Formula; Symmetry; Case; Method; Result; expt.
beta-BeO; -; -; PBEsol on HSE06 bands+SOC; "orientation-averaged electron mobility at 300 K 452.6 cm²/Vs; in-plane (basal) electron mobility at 300 K 423.6 cm²/Vs; electron mobility μe in the c direction at 300 K 510.9 cm²/Vs"; -
c-BAs; -; under biaxial strain of +3% in the (001) plane; WC; conduction-band effective mass 0.30 mₑ; -
AuCu3Sc4; #229; -; PET-MAD-S 1.6 (machine-learned potential); heat of formation -0.43 eV per atom; -
ordered Ta0.5Nb0.5N; #123; -; r²SCAN+SOC; density of states within about 0.2 eV of the Fermi energy 0.450 states/eV per atom; -
AlB2-type YB2; -; uniaxial strain ∥ [11-20]: +2%; r²SCAN; room-temperature resistivity 15.7 μΩ-cm; unstrained YB2 (P6/mmm): resistivity = 39 μΩ cm (298 K)
rock salt CsI; -; -; revTPSS; atomic volume 60.5 Å^3/atom; CsI (Pm-3m): volume = 47.62 Å³/atom (diffraction)
BeCl2; #152; -; PBEsol; K0 22 GPa; -
zinc blende BeTe; -; uniaxial strain ∥ [111]: +0.5%; GW (G₀W₀@PBEsol); calculated direct band gap 4.532 eV; unstrained BeTe (zinc blende, F-43m): smallest direct gap = 4.1 eV (300 K, optical reflection)
B1 BaS; -; under biaxial strain of -0.75% in the (111) plane; PBE; calculated direct band gap 2.483 eV; unstrained BaS (NaCl structure, Fm-3m): smallest direct gap = 3.94 eV (2 K, at X)
Ti2VCN2; P3m1; -; PET-OMat-S (machine-learned potential); atomic volume 9.5 Å^3/atom; -
BaAlGeH; P3m1; +1% biaxial strain in the (0001) plane; PBEsol; "shear sound speed (polycrystalline) 2.877 km/s; elastic-constant Debye temperature TD 342.1 K"; -
ordered Si0.5Ge0.5; #51; (001) plane strained biaxially by -1.5%, remaining dimensions unchanged; PET-OMat-S (machine-learned potential); "strain energy per atom 5.357 meV/atom; ⟨σ∥⟩ (tension positive) -2.687 GPa"; -